{"formula": "TaNbAl6", "sg": "Cmmm", "case": "under biaxial strain of -2.25% in the (010) plane", "xc": "PBEsol", "density of states within about 0.2 eV of the Fermi level [states/eV per atom]": 0.135, "energy relative to the unstrained cell [meV/atom]": 17.99, "mean in-plane stress, positive in tension [GPa]": -8.595}
{"formula": "Li2BiNbO6", "sg": "R3", "xc": "PBE", "formation energy [eV/atom]": -1.87}
{"formula": "VSiC2", "sg": "P63mc", "xc": "PET-OMat-S (machine-learned potential)", "shear modulus (Hill average) [GPa]": 80.88, "Young's modulus (Hill average) [GPa]": 212.6, "elastic constant C11 [GPa]": 337.5, "elastic constant C12 [GPa]": 108.4, "elastic constant C13 [GPa]": 123.3, "elastic constant C33 [GPa]": 333.9}
{"formula": "t-HfO2", "xc": "LDA (VWN)", "calculated smallest direct gap [eV]": 4.580, "experiment": "HfO2 (phase not stated): smallest direct gap 5.9 eV"}
{"formula": "ZrMoN2", "sg": "P-6m2", "case": "under biaxial strain of +1% in the (0001) plane", "xc": "r2SCAN", "density of states within about 0.2 eV of the Fermi level [states/eV per atom]": 0.402, "mean Fermi velocity [10⁵ m/s]": 4.550, "energy relative to the unstrained cell [meV/atom]": 4.445, "mean in-plane stress, positive in tension [GPa]": 5.335}
{"formula": "Ti2ReMoS8", "sg": "P3m1", "case": "+4.5% shear strain between [11-20] and [1-100]", "xc": "PBE+D3(BJ)", "remark": "doubtful", "density of states within about 0.4 eV of the Fermi level [states/eV per atom]": 0.336, "spin polarisation near the Fermi level [%]": 5.67}
{"formula": "hexagonal La2O3", "sg": "P-3m1", "xc": "HSE06@PBE", "calculated band gap [eV]": 5.72, "experiment": "band gap 6.0 eV"}
{"formula": "orthorhombic perovskite CaMnO3", "case": "ferromagnetic configuration", "xc": "PBE", "calculated band gap [eV]": 0.57, "experiment": "CaMnO3 (Pnma): band gap 1.55 eV (onset of optical conductivity)"}
{"formula": "FeCo2Ni", "sg": "P4/mmm", "case": "-1% uniaxial strain along [100]", "xc": "RPBE", "density of states within about 0.2 eV of the Fermi level [states/eV per atom]": 0.850, "spin polarisation near the Fermi level [%]": -58.04, "largest spin moment on one atom [μB]": 2.536}
{"formula": "Pb2ZrTiO6", "sg": "Pmm2", "case": "under uniaxial strain of +2% in the [001] direction, other dimensions fixed", "xc": "PBE", "remark": "doubtful", "electron effective mass [m_e]": 1.21}
{"formula": "ZrTiCl8", "sg": "P2", "case": "under biaxial strain of +1% in the (001) plane", "xc": "r²SCAN+D3(BJ)", "energy relative to the unstrained cell [meV/atom]": 0.252, "mean in-plane stress, positive in tension [GPa]": 0.400}
{"formula": "AlInGa2As4", "sg": "P-4m2", "case": "uniaxial strain ∥ [110]: -1.5%", "xc": "PBEsol", "volume [Å³/atom]": 24.1}
{"formula": "Cu2ZnHfSe4", "sg": "I-42m", "xc": "PBEsol", "formation energy [eV/atom]": -0.57}
{"formula": "Fe9CoPtPd", "sg": "Pm", "xc": "EAM (force field)", "volume [Å³/atom]": 11.8}
{"formula": "Na3As-type Na3Sb", "case": "under biaxial strain of -0.75% in the (0001) plane", "xc": "PBE+D3(BJ)", "energy relative to the unstrained cell [meV/atom]": 0.643, "mean in-plane stress, positive in tension [GPa]": -0.501}
{"formula": "In2Ga3AlSb6", "sg": "P3m1", "xc": "PBE+D3(BJ)", "volume [Å³/atom]": 31.4}
{"formula": "MoVB2", "sg": "I41md", "xc": "MACE-MPA-0 (machine-learned potential)", "formation energy [eV/atom]": -0.68}
{"formula": "ScGaN2", "sg": "P3m1", "case": "under biaxial strain of +3% in the (11-20) plane", "xc": "SCAN", "electron effective mass [m_e]": 0.21}
{"formula": "Ge", "sg": "P63/mmc", "xc": "PBE", "remark": "doubtful", "mean Fermi velocity [10⁵ m/s]": 12.00}
{"formula": "Ta2AsP", "sg": "Imm2", "case": "-3% biaxial strain in (001), no Poisson relaxation", "xc": "RPBE", "density of states within about 0.2 eV of the Fermi level [states/eV per atom]": 0.121}
{"formula": "Ni3Pd", "sg": "Fm-3m", "xc": "PBE", "lowest optical phonon at the zone centre (negative if imaginary) [cm⁻¹]": 164.4}
{"formula": "Ga2InAlP4", "sg": "P3m1", "case": "ordered P3m1 structure with 30% unlike-atom pairs", "xc": "PBEsol", "volume [Å³/atom]": 21.4}
{"formula": "Na3LiI4", "sg": "R-3m", "xc": "PET-MAD-S 1.6 (machine-learned potential)", "formation energy [eV/atom]": -1.58}
{"formula": "Ca2SiCO6", "sg": "R32", "case": "under biaxial strain of +1.2% in the (0001) plane", "xc": "PBE", "lattice constant a [Å]": 5.327, "lattice constant c [Å]": 16.75, "density [g/cm³]": 2.616, "mean distance to the nearest neighbour [Å]": 1.626, "shortest distance from C to its first shell of neighbours [Å]": 1.307, "longest distance from C to its first shell of neighbours [Å]": 1.307}